Computed values

compound, symmetry, case, observed, method, remark, result
ordered Hf0.25Zr0.75N, "C2/m, No. 12", -, -, LDA, doubtful: it includes the strain energy of another functional's geometry, enthalpy of formation -2.18 eV/atom
GeTaNbO6, "P42nm, No. 102", -, -, LDA, -, computed minimum vertical band gap 0.856 eV
Ti2NF2Cl, "Pmmm, No. 47", uniaxial [010] strain of -3%, -, PBEsol, -, mean atomic volume 12.9 Å³/atom
ordered Hf0.25Zr0.75O2, "P4/mmm, No. 123", at a pressure of 2.5 GPa, -, SevenNet-0 (machine-learned potential), -, mean atomic volume 11.1 Å³/atom
ordered Hf0.4Zr0.6C, "R-3m, No. 166", "+1% biaxial strain parallel to (10-10), zero out-of-plane strain", -, PBE, -, average nearest-neighbour interatomic distance 2.347 angstrom; shortest Hf–neighbor distance in the first coordination shell 2.336 angstrom; longest Hf–neighbour distance in the first coordination sphere 2.353 angstrom
Pb2FeNbO6, "P4/mmm, No. 123", -, -, SCAN, -, net magnetization 0.48 Bohr magnetons per atom
W2CGe, "R-3m, No. 166", -, -, PBEsol, -, electronic DOS in a window of about ±0.2 eV centered on the Fermi energy 0.660 states/eV per atom; average Fermi velocity 4.249 10⁵ m/s
rocksalt lanthanum monotelluride, -, (110)-plane biaxial strain: +1.5%, unstrained LaTe (Fm-3m): volume = 32.91 Å³/atom (diffraction), PET-OMat-S (machine-learned potential), -, mean atomic volume 34.6 Å³/atom
Li4SrCS, "P-6m2, No. 187", -, -, LAK, -, electron effective mass 0.34 mₑ
rocksalt titanium nitride, "Fm-3m, No. 225", -, -, LDA, -, electronic DOS in a window of about ±0.2 eV centered on the Fermi energy 0.388 states/eV per atom; average Fermi velocity 7.545 10⁵ m/s
Pt10AuAlP2, "Pmmm, No. 47", -, -, PBE, -, longest Au–neighbour distance in the first coordination sphere 2.898 angstrom
6H-SiC, P63mc, +3% biaxial strain in the (0001) plane, "unstrained SiC (6H, P63mc): band gap = 3.0 eV (298 K)", HSE06@PBE, -, computed band-gap energy 2.77 eV